| Crystal | Space group | System | Method | Remark | Result | lab value |
|---|---|---|---|---|---|---|
| Ba2 Cu3 Lu1 O6 | P4/mmm | - | r²SCAN | - | cell parameter a 3.823 Å; cell parameter along the c axis 11.93 Å; ρ<sub>calc</sub> 7.014 g cm⁻³; ⟨d<sub>NN</sub>⟩ 2.065 Å; minimum first-shell coordination distance d<sub>min</sub> of Cu 1.796 Å; largest Cu–ligand distance in the first coordination shell 1.919 Å | a = 3.84, c = 11.841 Å (diffraction) |
| Hf1 O8 Zr3 | Pmmm | lattice parameters set to HfTi<sub>3</sub>O<sub>8</sub> values | PW91 | - | calculated band gap E<sub>g</sub> 3.8 eV | - |
| Nb1 Se8 W3 | P-6m2 | (0001)-plane biaxial strain: +2% | rVV10 | without LO-TO splitting | highest phonon wavenumber at q = 0 (without LO–TO splitting) 290 1/cm | - |
| K3 Nb1 O8 | I-42m | - | r²SCAN | - | volume per atom 15 A^3/atom | - |
| Al4 Ga2 N3 Sb3 | P3m1 | under 2 GPa pressure | r2SCAN+rVV10 | - | near-Fermi-level density of states (DOS, window half-width ≈ 0.4 eV) 0.261 states/eV per atom | - |
| Cl1 Mg2 Sb1 | R3m | - | PBEsol | - | volume per atom 25 A^3/atom | - |
| HfTa2Nb2C5 | Cm | - | PET-OMAD-S (machine-learned potential) | - | ΔE<sub>f</sub> -0.8 eV/atom | - |
| Mo1 Se1 Te1 | P-6m2 | (0001)-plane biaxial strain: -2% | rev-vdW-DF2 | - | out-of-plane strain normal to (0001) 1.017 % | - |
| C2 Ge1 Si2 | R3m | - | GFN1-xTB (tight binding) | doubtful: it relaxed to a cell whose proportions differ from the given one's by over 8% | lowest q = 0 optical phonon frequency ν<sub>opt</sub> (minus sign if imaginary) -37.02 1/cm | - |
| Cl2 Pb1 | - | freestanding sheet | PBEsol | - | ΔE<sub>f</sub> -1.1 eV/atom | - |
| PbZnSeTe | R3m | - | MACE-MPA-0+D3(BJ) (machine-learned potential) | without LO-TO splitting | highest phonon wavenumber at q = 0 (without LO–TO splitting) 194 1/cm | - |
| Pb2SeTe | R-3m | -0.5% biaxial strain in the (0001) plane | PBEsol0 | - | calculated minimum direct energy gap 1.515 eV | unstrained PbSe0.5Te0.5 (alloy, Fm-3m): band gap 0.3 eV (300 K, optical gap) |